compound, symmetry, case, theory, remark, result, measured
Bi2Sn, "R-3m, #166", -, r²SCAN+rVV10, -, bulk modulus B0 35 GPa, -
TiMn2O6, "Pc, #7", -, r²SCAN, -, cell volume per atom 9.5 Å^3/atom, -
Zn5O4, Cm, -, r²SCAN, -, cell volume per atom 12.3 Å^3/atom, -
HfAuNaO3, "P-1, #2", -, r²SCAN, -, cell volume per atom 14.7 Å^3/atom, -
Sc2HfO5, P-1, no spin, r²SCAN, -, formation energy per atom -3.70 eV atom⁻¹, -
Ir3La5Ba, "P3m1, #156", -, r²SCAN, the magnetic order is undecided, highest magnetic moment on any atom 0.23 μB; net magnetization 0.01 T; Fermi-level spin polarization magnitude 6 %; E(lowest non-FM order) − E(FM) 2 meV per magnetic atom, -
Fe2GeAs3, "P2_1, #4", -, r²SCAN, the magnetic order is undecided, highest magnetic moment on any atom 1.80 μB; net magnetization 0.13 T; Fermi-level spin polarization magnitude 5 %; E(lowest non-FM order) − E(FM) -64 meV per magnetic atom, -
ZrSnS3, Pnma, no spin, r²SCAN+rVV10, -, crystal density 4.04 g cm⁻³; E_coh per atom 5.01 eV atom⁻¹, "ZrSnS3 (orthorhombic, Pnma): density 4.302 g/cm³ (calculated from X-ray cell)"
Ga2ZnSrS5, "Pca2_1, #29", -, r²SCAN, -, crystal density 3.64 g cm⁻³; energy above the convex hull of competing phases 50 meV atom⁻¹; E_coh per atom 3.88 eV atom⁻¹, -
AlScZnMgS5, "Pm, #6", -, "HSE06, on optB86b-vdW's cells", -, HSE06 band gap change under 1% in-plane tensile strain 18 meV, -
PtCaOF2, "Pmm2, #25", -, r²SCAN, the magnetic order is undecided, highest magnetic moment on any atom 0.10 μB; net magnetization 0.00 T; Fermi-level spin polarization magnitude 3 %; E(lowest non-FM order) − E(FM) 2 meV per magnetic atom, -
Ca4MgAgSi2, I4/mcm, -, r²SCAN, -, net magnetization 0.00 μ_B/atom, -
Mg3O2S, "C2/m, #12", -, r²SCAN+rVV10, -, cell volume per atom 13.7 Å^3/atom, -
Ga2Se2S, "Cc, #9", -, r²SCAN+rVV10, -, cell volume per atom 23.7 Å^3/atom, -
Fe3CrAs3, "C2/m, #12", -, r²SCAN+rVV10, the magnetic order is undecided, net magnetization 1.21 μ_B/atom, -
alpha-GeSe, Pnma, -, r²SCAN+rVV10, -, cell volume per atom 23.4 Å^3/atom, volume 22.57 Å³/atom (diffraction)
Ba3Zn2O5, P21/c, -, r²SCAN+rVV10, -, crystal density 6.05 g cm⁻³; energy above the convex hull of competing phases 17 meV atom⁻¹; E_coh per atom 4.85 eV atom⁻¹, -
RhRu3, "P6_3/mmc, #194", (10-11)-oriented surface, PBEsol, -, workfunction 4.98 eV, -
Ti2CaO4, "Cmcm, #63", -, r²SCAN+U, -, net magnetization 0.00 μ_B/atom, -
Hf2ZnO5, "Cc, #9", -, HSE06, -, calculated energy gap 5.78 eV, -
Al3Li2AsS4, "I-4m2, #119", -, the RPA on formation and cohesion (on r²SCAN's orbitals), from grey As, RPA formation energy -1.33 eV atom⁻¹, -
Be2GaAl5Si2N10, P21, -, r²SCAN, -, net magnetization 0.00 μ_B/atom, -
W5SrGe3, "P2_1/m, #11", -, r²SCAN, -, formation energy per atom -0.10 eV atom⁻¹, -
BeHg3S4, "Pmn2_1, #31", -, r²SCAN+rVV10, -, calculated minimum direct energy gap 0.80 eV, -